With vdW-DF2, we obtain for HfPt intermetallic (space group No. 11) a ΔHf of -1.14 eV per atom. As measured, HfPt (Cmcm) has a formation enthalpy of -226 kJ/mol, or -1.171 eV/atom (experimental value quoted from Gachon et al.).
With TASK, we obtain for CaMg₂Se₃ (calcium magnesium selenide) (space group No. 164) (on the lattice of CaMg2S3) a calculated Eg (direct) of 4.256 eV.
Calculations on SrPtZn2 (space group R-3m) with PBEsol (remark: without LO-TO splitting) yield a top zone-centre optical mode of 193 cm^-1.
With r2SCAN, we obtain for ordered Hf₀.₇₅Ti₀.₂₅C (space group No. 47) an electronic density of states near the Fermi level (within about 0.2 eV) of 0.123 states/eV per atom.
Calculations on CuGaI₄ (copper gallium iodide) (space group No. 82) (at 0.5 GPa) with CHGNet 0.3.0+D3(BJ) (machine-learned potential) yield a cell volume per atom of 32.9 Å^3/atom. Measurements on CuGaI4 (I-4) at ambient pressure find a volume of 35.91 Å³/atom (diffraction).
With r2SCAN+D3(BJ)-ATM, we obtain for YLaPdCu intermetallic (space group No. 216) an electronic density of states near the Fermi level (within about 0.2 eV) of 0.689 states/eV per atom and a mean Fermi velocity ⟨vF⟩ of 4.693 10⁵ m/s.
Calculations on LaGaSe2 (space group P21) (+1% biaxial strain in the (001) plane) with PBEsol yield a calculated Eg (direct) of 0.701 eV.
Calculations on Cd₃Mn₂SeTe₄ (space group No. 119) (on the lattice of Cd3Zn2SeTe4) with PBEsol yield a largest on-site spin moment of 4.315 μ_B.
Calculations on PdAg₃ intermetallic (space group No. 139) with r2SCAN yield a mass per unit volume of 10.76 g/cc, an average nearest-neighbor distance of 2.853 Å, a unit-cell parameter a of 4.079 Å, a cell parameter along the c axis of 7.980 Å and a mean bond length between the Ag site and its 12 nearest neighbours of 2.863 Å.
Calculations on K₂InScS₄ (potassium indium scandium sulfide) (space group No. 164) with HSE06 (remark: without LO-TO splitting) yield a top zone-centre optical mode of 360 cm^-1.
With PBEsol, we obtain for ordered Cd₀.₂₅Zn₀.₇₅Se₀.₇₅Te₀.₂₅ (space group No. 156) (remark: without LO-TO splitting) a top zone-centre optical mode of 222 cm^-1.
Calculations on HfV2CN2 (space group I4mm) with HSE12s+SOC yield a calculated Eg of 0.00 eV.
Calculations on TiNbRu₂ intermetallic (space group No. 123) with r2SCAN yield a unit-cell parameter a of 4.402 Å, a cell parameter along the c axis of 3.119 Å, a mass per unit volume of 9.421 g/cc, an average nearest-neighbor distance of 2.698 Å, a minimum first-shell distance around Ru of 2.698 Å and a longest Ru bond length in the first coordination shell of 2.698 Å.
With BEEF-vdW, we obtain for α-AgGaO2 (space group R-3m) (+3% uniaxial strain along [1-100], other dimensions held) a calculated Eg of 0.54 eV. Measurements on unstrained AgGaO2 (α, R-3m) find a band gap of 2.4 eV.
With vdW-DF3-opt1, we obtain for α-N (space group Pa-3) (at 3 GPa) a cell volume per atom of 15.0 Å^3/atom.
With r2SCAN, we obtain for ordered Cs₀.₂₅Rb₀.₅K₀.₂₅H (space group No. 123) (-1.5% biaxial strain in the (001) plane) a lowest optical phonon frequency at Γ (imaginary shown as negative) of 38.82 cm^-1.
Calculations on SrZn₂AgGa intermetallic (space group No. 107) with r2SCAN yield a ΔHf of -0.30 eV per atom.
Calculations on Mg₄TiSiO₈ (space group No. 216) with PBEsol yield a vL (polycrystal) of 9.102 km s⁻¹, a transverse wave speed cT in a polycrystalline solid of 5.134 km s⁻¹ and a Debye temperature from elastic constants of 789.8 K.
With HSE06, we obtain for trigonal barium disilicide (-1.6% uniaxial strain along [11-20]) an electronic density of states near the Fermi level (within about 0.2 eV) of 0.224 states/eV per atom and a mean Fermi velocity ⟨vF⟩ of 6.233 10⁵ m/s.
With PBEsol, we obtain for PtCu2Ga (space group P4/mmm) a ΔHf of -0.33 eV per atom.
With HSE06, we obtain for YNiHgGe2 (space group I-4m2) (on the lattice of YNiHgSi2) a lowest optical phonon frequency at Γ (imaginary shown as negative) of 39.00 cm^-1.
With optB86b-vdW, we obtain for ordered In₀.₅Al₀.₅As₀.₂₅Sb₀.₇₅ (space group No. 160) (remark: doubtful: it includes the strain energy of another functional's geometry) a ΔHf of -0.12 eV per atom.
With r2SCAN+D3(BJ), we obtain for Sr₂PdAg intermetallic (space group No. 160) a ΔHf of -0.32 eV per atom.
Calculations on CaMg₅Se₆ (calcium magnesium selenide) (space group No. 8) with r2SCAN yield a ΔHf of -1.54 eV per atom.
Calculations on cadmium sulfate (space group No. 63) (on the lattice of CaSO4) with PBEsol yield a calculated Eg of 2.96 eV.
Calculations on BaCu2HfS4 (space group I222) (-1.2% uniaxial strain along [100]) with r2SCAN yield a calculated Eg of 1.63 eV.
With PET-OMAD-S (machine-learned potential), we obtain for WZrSiGe (space group No. 25) a cell volume per atom of 16.7 Å^3/atom.
Calculations on ScGaAlN₃ (scandium gallium aluminum nitride) (space group No. 44) with PET-OMat-S (machine-learned potential) yield a modulus of rigidity (Hill average) of 125.4 GPa, a polycrystalline Young's modulus (Hill) of 314.4 GPa, a VRH Poisson's ratio of 0.253, a vL (polycrystal) of 8.634 km s⁻¹, a transverse wave speed cT in a polycrystalline solid of 4.965 km s⁻¹ and a Debye temperature from elastic constants of 762.2 K.
With r2SCAN+SOC, we obtain for TiRu₂AgAl₂ intermetallic (space group No. 65) a ΔHf of -0.52 eV per atom.
With M11-L, we obtain for ordered PtS₁.₇₅Te₀.₂₅ (space group No. 160) (on the lattice of Mo4S7Te) a calculated Eg (direct) of 0.844 eV.
With PBEsol, we obtain for ScHfN₂ (scandium hafnium nitride) (space group No. 194) a lowest optical phonon frequency at Γ (imaginary shown as negative) of 79.63 cm^-1, a ρph(300 K) in the ab plane of 20.79 micro-ohm cm, a 300 K lattice-scattering resistivity along c of 10.63 micro-ohm cm, an electron-phonon mass enhancement parameter λ of 0.386 and an electron MFP at 300 K of 8.571 nm.
Calculations on In2GaSb3 (space group Cmc21) with HSE06 yield a calculated Eg of 0.31 eV.